Calculated properties

According to EAM (force field), Ta4Pd in I4/mmm, No. 139 (remark: without LO-TO splitting) has an ω_max(Γ) of 154 cm-1.
According to MACE-MPA-0 (machine-learned potential), ZrPdAuZn in F-43m, No. 216 (remark: without LO-TO splitting) has an ω_max(Γ) of 152 cm-1.
According to PET-MAD-S 1.6 (machine-learned potential), HfV3C2N2 in Pmmm, No. 47 (remark: without LO-TO splitting) has an ω_max(Γ) of 719 cm-1.
At the SOGGA level, ScTi2InC in P4/mmm, No. 123 (remark: without LO-TO splitting) shows an ω_max(Γ) of 641 cm-1.
At the PBEsol level, NbNiGe in P4/nmm (remark: without LO-TO splitting) shows an ω_max(Γ) of 302 cm-1.
At the PET-OMat-S (machine-learned potential) level, MgZrIrNi in F-43m, No. 216 (remark: without LO-TO splitting) shows an ω_max(Γ) of 293 cm-1.
At the PBEsol level, γ-TeO2 in P212121 (+3% shear strain between [010] and [001]) (remark: without LO-TO splitting) shows an ω_max(Γ) of 777 cm-1. In experiments on unstrained TeO2 (alpha-TeO2 tetragonal, P41212), the highest zone-centre phonon is 784 cm⁻¹ (single crystal, polarized Raman).
At the Hartree-Fock+SOC level, LiAlI4 in I-4, No. 82 (-1.5% biaxial strain in the (100) plane) (remark: without LO-TO splitting) shows an ω_max(Γ) of 340 cm-1.
At the PET-OMAD-S+D3(BJ) (machine-learned potential) level, Bi3S3O2 in I4/mmm, No. 139 (-3% uniaxial strain along [100]) (remark: without LO-TO splitting) shows an ω_max(Γ) of 532 cm-1.
At the r2SCAN+rVV10 level, Hf2SnS3Se3 in P3m1, No. 156 (remark: without LO-TO splitting) shows an ω_max(Γ) of 349 cm-1.
According to PET-OMAD-S (machine-learned potential), hexagonal close-packed Ru (+1.5% uniaxial strain along [11-20]) (remark: without LO-TO splitting) has an ω_max(Γ) of 258 cm-1.
At the HSE06 level, Cd5S3Te2 in I-4m2, No. 119 (remark: without LO-TO splitting) shows an ω_max(Γ) of 266 cm-1.
According to HSE06, Zn3MoO6 in R-3, No. 148 (remark: without LO-TO splitting) has an ω_max(Γ) of 845 cm-1.
According to PET-OMAD-S (machine-learned potential), Lu5C in R-3m, No. 166 (on the lattice of Sc5C) (remark: without LO-TO splitting) has an ω_max(Γ) of 484 cm-1.
At the SevenNet-l3i5 (machine-learned potential) level, Sc4Sb3Se in Pm-3m, No. 221 (remark: without LO-TO splitting) shows an ω_max(Γ) of 192 cm-1.
At the PBEsol level, LiCaCoH6 in F-43m, No. 216 (-2% biaxial strain in the (110) plane) (remark: without LO-TO splitting) shows an ω_max(Γ) of 1897 cm-1.